Simulation summary

Compound & Space group & Case & Theory & Remark & Result & experimental value \\
\hline
scandium silver sulfide (ScAgS₂) & P4̄2₁m, tetragonal & - & r2SCAN & - & volumetric mass density 4.653 g/cm^3; mean nearest-neighbour (NN) spacing 2.551 Å; lattice parameter along the a axis 6.359 Å; c 3.829 Å; average distance from the S site to its 5 nearest neighbors 2.605 Å & - \\
TeSe₃O₁₂ & P2, monoclinic & strained +3% in shear between [001] and [010] & PBEsol & - & strain energy 2.210 meV per atom; τ 2.105 GPa & - \\
Cs5AgI4 & I4/mmm & - & r2SCAN & - & effective mass of electrons 0.53 m_0 & - \\
Ga₆N₄PAs & P3m1, trigonal & - & r2SCAN+D4 & - & enthalpy of formation -0.35 eV atom⁻¹ & - \\
CsO₄I & I4₁/amd, tetragonal & - & HSE06+BSE & - & ground-state direct-exciton binding energy 3.244 eV; E_X (lowest bright state) 2.837 eV & - \\
Na₂BrCl & P4/mmm, tetragonal & SL with (m, n) = (3, 3) & HSE06+BSE & - & BSE refractive index at 589 nm 1.862 & - \\
anatase (TiO₂) & - & - & r2SCAN & - & lattice thermal conductivity at 300 K, averaged over x, y and z 12.23 W/(m K); lattice contribution to the thermal conductivity normal to the c axis at 300 K 14.08 W/(m K); isotropic average of the lattice thermal conductivity tensor at 300 K in the absence of isotopic disorder 12.28 W/(m K) & TiO2 (I41/amd): thermal conductivity = 13.9 W/(m K) (film, 345 nm, in the basal plane, 295 K, beam-offset time-domain thermoreflectance); TiO2 (anatase, I41/amd): thermal conductivity = 5.7 W/(m K) (300 nm polycrystalline sputtered film, through-thickness, electrical conductivity below 3 S/m, pulsed light heating thermoreflectance) \\
intermetallic Zr₂WTa₃ & R3̄m, rhombohedral & - & PBEsol & without LO-TO splitting & highest Γ-point phonon frequency 238 cm^-1 & - \\
cadmium hafnium oxide (Cd₂HfO₄) & C2/m, monoclinic & (001) biaxial strain, ε = +1.5% & r2SCAN & without LO-TO splitting & highest Γ-point phonon frequency 677 cm^-1 & - \\
half-Heusler PdYSb & - & -3.6% biaxial strain in (001), no Poisson relaxation & HSE06 & - & calculated minimum direct band gap 1.417 eV & - \\
Ba₄SeTe₃ & Pmmm, orthorhombic & (001) biaxial strain, ε = -0.8% & PBEsol & without LO-TO splitting & highest Γ-point phonon frequency 121 cm^-1 & - \\
intermetallic SrY₂Al₉ & R3̄m, rhombohedral & keeping the LaY₂Al₉ lattice & PBEsol & - & density of electronic states g(E) within roughly 0.4 eV on either side of the Fermi level 0.464 states/eV per atom & - \\